HSE06 run on ordered InSe0.5S0.5, two-dimensional crystal, 180°-twisted bilayer, Se-on-S stacking finished: calculated band gap = 2.17 eV
LAK run on WS2, two-dimensional crystal, two monolayers in the same orientation, sulfur above sulfur finished: electron affinity = 3.85 eV
PBE run on Mn2Cd2AsPI2 (space group P3m1), 2 + 2 superlattice finished: volume = 24.6 Å³/atom
PBE+D3(BJ) run on Hf2S2TeSe (space group P3m1), 4 + 4 superlattice finished: density of states within about 0.4 eV of the Fermi level = 0.163 states/eV per atom
PBE+D3(BJ) run on CdI2, two-dimensional crystal, bilayer, parallel stacking, I above subsurface I finished: electron affinity = 3.91 eV
PET-OMAD-S (machine-learned potential) run on CsSc2CAs (space group P4mm) finished: elastic constant C44 = 3.04 GPa, highest zone-centre vibration of the computed cell = 406.7 cm⁻¹, Poisson's ratio (Hill average) = 0.325
PBEsol run on ordered Sc0.5Ga0.5N (space group P3m1) finished: volume = 12.8 Å³/atom
PBE+D3(BJ) run on ZrBr4 (space group P2/c) finished: mean distance from Br to its nearest neighbour = 2.570 Å
LDA run on TiAu (space group P-3m1), 2 + 2 superlattice finished: density of states within about 0.4 eV of the Fermi level = 0.871 states/eV per atom
PET-MAD-S 1.6 (machine-learned potential) run on ordered Nb3Al0.5Ga0.5 (space group P-4m2), superlattice, 2/2 stacking finished: volume = 17.4 Å³/atom
rev-vdW-DF2 run on TiMo2RuCN (space group Pmm2), 2 + 2 superlattice finished: density of states within about 0.4 eV of the Fermi level = 0.565 states/eV per atom
r2SCAN+rVV10 run on InGaSe2, sheet, two layers, parallel, Se over Se (remark: doubtful) finished: ionization energy = 6.16 eV
LDA run on ordered TiPtGe0.5Si0.5 (space group P-4m2) (remark: doubtful) finished: mean electron effective mass = 0.52 m_e
PBE run on CoNiSi2Ge2 (space group P4mm), superlattice, 1/1 stacking finished: formation energy = -0.28 eV/atom
BLYP run on CuIr (space group P4/mmm), superlattice, 1/1 stacking (remark: doubtful: it includes the strain energy of another functional's geometry) finished: formation energy = 0.25 eV/atom
PBE run on PbCl2 (space group P42/mnm) finished: density = 4.453 g/cm³, mean distance to the nearest neighbour = 2.923 Å, lattice constant a = 6.817 Å, lattice constant c = 4.463 Å, mean distance from Cl to its 3 nearest neighbours = 2.927 Å; vs experimental value: PbCl2 (cotunnite, Pnma): density = 5.8 g/cm³ (specific gravity)
PBE run on In2AlGaO6 (space group R3), 1 + 1 superlattice finished: elastic Debye temperature = 526.5 K
r2SCAN+D3(BJ) run on Sb2SeTe2, two-dimensional crystal (remark: doubtful) finished: electron affinity = 4.58 eV
rev-vdW-DF2 run on PbBr2, sheet, two layers, parallel, Br over Pb finished: binding energy of the two layers = 0.161 J/m²
PBEsol run on cubic perovskite BaGeO3 (space group Pm-3m) (remark: doubtful) finished: density of states within about 0.4 eV of the Fermi level = 0.051 states/eV per atom
MACE-MPA-0 (machine-learned potential) run on ordered NiPtGe0.5Si1.5 (space group Pm), superlattice, 1/1 stacking finished: volume = 14.1 Å³/atom
PET-MAD-S 1.6 (machine-learned potential) run on InAl2N3 (space group Imm2) finished: formation energy = -1.10 eV/atom
HSE06@PBE run on ordered In0.5Ga0.5N (space group I-42d) finished: calculated band gap = 1.27 eV; vs experimental value: In0.5Ga0.5N (alloy, wurtzite, P63mc): band gap = 1.75 eV (film, 295 K, optical absorption)
HSE06 run on Bi2Se3, sheet, two layers, parallel, Se over Bi finished: ionization energy = 5.95 eV